formula, space group, case, method, result, observed
Ag2HgSnS2Te2, "C2, #5", -, DFT (r2SCAN), lattice constant a 13.76 Å; lattice constant b 6.087 Å; lattice constant c 6.091 Å; density 6.145 g/cm³; mean distance to the nearest neighbour 2.576 Å; β of the conventional cell 115.2 °, -
thallium lead bromide Tl2PbBr4, "C2/m, #12", uniaxial strain ε = -2.4% along [100], hybrid DFT (HSE06), lattice constant a 14.62 Å; lattice constant b 4.421 Å; lattice constant c 9.425 Å; density 5.864 g/cm³; mean distance to the nearest neighbour 3.114 Å; shortest distance from Br to its first shell of neighbours 3.001 Å, -
Ga3Al2P4As, "R3m, #160", (0001)-plane biaxial strain: +1.5%, hybrid DFT (HSE06), lattice constant a 3.952 Å; lattice constant c 47.38 Å; density 3.591 g/cm³; mean distance to the nearest neighbour 2.380 Å; shortest distance from Ga to its first shell of neighbours 2.370 Å; longest distance from Ga to its first shell of neighbours 2.456 Å, -
Y2Ni2Al, Immm, -, DFT (r2SCAN), lattice constant a 4.158 Å; lattice constant b 5.383 Å; lattice constant c 8.345 Å; density 5.729 g/cm³; mean distance to the nearest neighbour 2.658 Å, -
RuSi2, P4/mmm, -, DFT (r2SCAN), lattice constant a 2.863 Å; lattice constant c 5.233 Å; density 6.087 g/cm³; mean distance to the nearest neighbour 2.377 Å, -
niobium molybdenum oxide NbMo2O6, "P42/mnm, #136", -, DFT (r2SCAN), lattice constant a 4.902 Å; lattice constant c 8.539 Å; density 6.163 g/cm³; mean distance to the nearest neighbour 1.978 Å, -
VPt8, I4/mmm, -, DFT (r2SCAN), lattice constant a 8.341 Å; lattice constant c 3.882 Å; density 19.82 g/cm³; mean distance to the nearest neighbour 2.707 Å, -
MgY2Ag intermetallic, "P4/mmm, #123", -, DFT (r2SCAN), lattice constant a 3.717 Å; lattice constant c 7.410 Å; density 5.027 g/cm³; mean distance to the nearest neighbour 3.186 Å; shortest distance from Ag to another atom 3.154 Å, -
ZrNb3Se8, R-3m, -, r2SCAN+rVV10, lattice constant a 7.119 Å; lattice constant c 19.27 Å; density 5.898 g/cm³; mean distance to the nearest neighbour 2.616 Å; shortest distance from Se to its first shell of neighbours 2.611 Å; longest distance from Se to its first shell of neighbours 2.663 Å, -
sodium indium iodide NaIn2I3, "Immm, #71", -, hybrid DFT (HSE06), lattice constant a 4.777 Å; lattice constant b 6.904 Å; lattice constant c 14.78 Å; density 4.316 g/cm³; mean distance to the nearest neighbour 3.348 Å, -
tantalum tin platinum selenide TaSn2PtSe8, "P3m1, #156", -, r2SCAN+rVV10, lattice constant a 3.721 Å; lattice constant c 24.27 Å; density 7.106 g/cm³; mean distance to the nearest neighbour 2.632 Å, -
Pb4CdS2Se3, "R3m, #160", pressure: 8 GPa, DFT-PBEsol, lattice constant a 4.052 Å; lattice constant c 49.33 Å; density 8.821 g/cm³; mean distance to the nearest neighbour 2.827 Å; shortest distance from Pb to its first shell of neighbours 2.838 Å; longest distance from Pb to its first shell of neighbours 2.934 Å, -
tungsten titanium silicide WTiSi2, "Pmn21, #31", -, DFT (r2SCAN), lattice constant a 3.982 Å; lattice constant b 6.026 Å; lattice constant c 4.814 Å; density 8.277 g/cm³; mean distance to the nearest neighbour 2.510 Å; shortest distance from W to its first shell of neighbours 2.500 Å, -
RhSn2 intermetallic, "Cmce, #64", -, DFT (r2SCAN), lattice constant a 12.31 Å; lattice constant b 6.330 Å; lattice constant c 6.318 Å; density 9.186 g/cm³; mean distance to the nearest neighbour 2.759 Å; shortest distance from Rh to its first shell of neighbours 2.751 Å, RhSn2 (CoGe2 type): density = 9.39 g/cm³ (low-temperature form)
calcium ruthenium bismuth oxide Ca2RuBiO6, "C2/m, #12", -, DFT (r2SCAN), lattice constant a 9.748 Å; lattice constant b 5.761 Å; lattice constant c 5.754 Å; density 5.963 g/cm³; mean distance to the nearest neighbour 2.074 Å; β of the conventional cell 123.1 °, -
ordered HgSe0.6Te0.4, "Imm2, #44", pressure: 2 GPa, DFT (r2SCAN), lattice constant a 4.439 Å; lattice constant b 22.16 Å; lattice constant c 6.231 Å; density 8.101 g/cm³; mean distance to the nearest neighbour 2.665 Å; shortest distance from Hg to its first shell of neighbours 2.625 Å, -
copper vanadium oxide CuVO3, "Im-3, #204", -, DFT (r2SCAN), lattice constant a 7.213 Å; density 5.752 g/cm³; mean distance to the nearest neighbour 1.941 Å; shortest distance from V to its first shell of neighbours 1.900 Å; longest distance from V to its first shell of neighbours 1.900 Å, a = 7.248 Å (polycrystal)
magnesium cadmium zinc selenide MgCdZnSe3, "P63mc, #186", pressure: 6 GPa, hybrid DFT (HSE06), lattice constant a 4.055 Å; lattice constant c 20.05 Å; density 5.107 g/cm³; mean distance to the nearest neighbour 2.461 Å; shortest distance from Mg to its first shell of neighbours 2.481 Å; longest distance from Mg to its first shell of neighbours 2.500 Å, -
C4H5N3O2, "P1, #1", uniaxial strain ε = -1% along [010], HSE06+D3, lattice constant a 4.052 Å; lattice constant b 5.631 Å; lattice constant c 6.027 Å; density 1.589 g/cm³; mean distance to the nearest neighbour 1.169 Å; shortest distance from C to its first shell of neighbours 1.079 Å, "C4H5N3O2 (P1): a = 3.898, b = 5.723, c = 6.267 Å (single crystal, 104.8 K, single-crystal X-ray diffraction, on the paper's own axes)"
gallium bismuth telluride GaBiTe2, "R-3m, #166", -, DFT (r2SCAN), lattice constant a 4.452 Å; lattice constant c 21.70 Å; density 7.140 g/cm³; mean distance to the nearest neighbour 3.128 Å, -
copper zirconium phosphide CuZrP2, "P4/nmm, #129", -, DFT (r2SCAN), lattice constant a 3.597 Å; lattice constant c 9.318 Å; density 5.969 g/cm³; mean distance to the nearest neighbour 2.516 Å, -
Ba2CuO2F2, "I4/mmm, #139", pressure: 8 GPa, DFT (r2SCAN), lattice constant a 3.830 Å; lattice constant c 14.13 Å; density 6.539 g/cm³; mean distance to the nearest neighbour 2.314 Å; shortest distance from Cu to its first shell of neighbours 1.915 Å; longest distance from Cu to its first shell of neighbours 1.915 Å, -
ZnSbAs, "P213, #198", pressure: 1 GPa, DFT (r2SCAN), lattice constant a 6.405 Å; density 6.626 g/cm³; mean distance to the nearest neighbour 2.569 Å; mean distance from the Zn site to its 6 nearest neighbours 2.679 Å, -
CoPt4Ni2Cu intermetallic, "P4mm, #99", -, DFT-PBEsol, lattice constant a 2.690 Å; lattice constant c 14.35 Å; density 16.32 g/cm³; mean distance to the nearest neighbour 2.603 Å, -